When Mg2SiO4 (space group Fd-3m) is calculated with DFT-r2SCAN, the atomic volume is 9.3 Å³/atom. Experiment gives Mg2SiO4 (Fd-3m) a volume of 9.36 Å³/atom (diffraction).
We ran DFT-r2SCAN on LaYPd4 (space group F-43m) and found that its atomic volume is 19.4 Å³/atom.
We ran r²SCAN+rVV10 on famatinite Cu3SbS4 and found that its atomic volume is 19.1 Å³/atom. Experimentally, it has a volume of 19.55 Å³/atom (diffraction).
When rhombohedral Pt3Au intermetallic (space group R-3m) is calculated with DFT-r2SCAN, the atomic volume is 15.8 Å³/atom.
We ran r²SCAN+rVV10 on tetragonal silver magnesium sulfide (Ag6MgS4) (space group P4_2/nmc) and found that its atomic volume is 20.6 Å³/atom.
We ran DFT-r2SCAN on cubic strontium aluminum oxide (Sr3AlO) (space group Pm-3m) and found that its atomic volume is 27.6 Å³/atom.
When monoclinic strontium thiocyanate (space group C2/c) is calculated with DFT-PBEsol, the atomic volume is 18.6 Å³/atom. Experimentally, it has a volume of 19.12 Å³/atom (diffraction).
We ran vdW-DF3-opt2 on rhombohedral lead bismuth selenide (Pb3Bi2Se6) (space group R-3m) and found that its atomic volume is 29.0 Å³/atom.
We ran r²SCAN+rVV10 on orthorhombic SnGeSe2 (space group Pmc2_1) and found that its atomic volume is 25.3 Å³/atom.
When hexagonal LaHg3 intermetallic (space group P6_3/mmc) is calculated with DFT-r2SCAN, the atomic volume is 25.9 Å³/atom.
When orthorhombic diantimony trisulfide (space group Pnma) is calculated with HSE06+D3, the atomic volume is 23.0 Å³/atom. Experimentally, Sb2S3 (Pnma) has a volume of 24.25 Å³/atom (173 K, diffraction).
When tetragonal silver magnesium tin telluride (Ag2MgSnTe4) (space group I-42m) is calculated with DFT-r2SCAN, the atomic volume is 33.6 Å³/atom.